- Ba5 P3 (Pnma): r2SCAN+rVV10 (remark: the magnetic order is undecided) maximum on-site magnetic moment 0.08 μB, magnetic polarization J 0.04 T, absolute spin polarisation at the Fermi level 53 %
- Cs16Li16Co7O28(BO3)F (P1): r2SCAN+U (remark: the magnetic order is undecided) maximum on-site magnetic moment 2.95 μB, magnetic polarization J 0.05 T, energy change from FM to the most stable non-FM ordering -5 meV per magnetic atom
- Mn11 N1 P23 W1 (P1): r²SCAN (remark: the magnetic order is undecided) maximum on-site magnetic moment 2.81 μB, magnetic polarization J 0.04 T, absolute spin polarisation at the Fermi level 16 %, energy change from FM to the most stable non-FM ordering -83.5 meV per magnetic atom
- N3 O1 Ti5 (R-3m): r²SCAN (remark: the magnetic order is undecided) maximum on-site magnetic moment 0.14 μB, magnetic polarization J 0.10 T, absolute spin polarisation at the Fermi level 10 %, energy change from FM to the most stable non-FM ordering 2 meV per magnetic atom
- C4 Ta3 V1 (R-3m): r²SCAN maximum on-site magnetic moment 0.66 μB, magnetic polarization J 0.00 T, absolute spin polarisation at the Fermi level 0.00 %, energy change from FM to the most stable non-FM ordering -23 meV per magnetic atom
- Ni3 Pd1 (P2/m): r²SCAN maximum on-site magnetic moment 0.89 μB, magnetic polarization J 0.66 T, absolute spin polarisation at the Fermi level 72 %, energy change from FM to the most stable non-FM ordering 15 meV per magnetic atom; vs measured: Ni0.75Pd0.25 (alloy, Fm-3m): saturation moment per atom 0.59 μB
- Mg7Co2O9 (Cmmm): r2SCAN+U maximum on-site magnetic moment 2.57 μB, magnetic polarization J 0.00 T, energy change from FM to the most stable non-FM ordering -91 meV per magnetic atom
- Ni1 Pt3 (R-3m): r²SCAN maximum on-site magnetic moment 1.10 μB, magnetic polarization J 0.00 T, absolute spin polarisation at the Fermi level 0.00 %, energy change from FM to the most stable non-FM ordering -10 meV per magnetic atom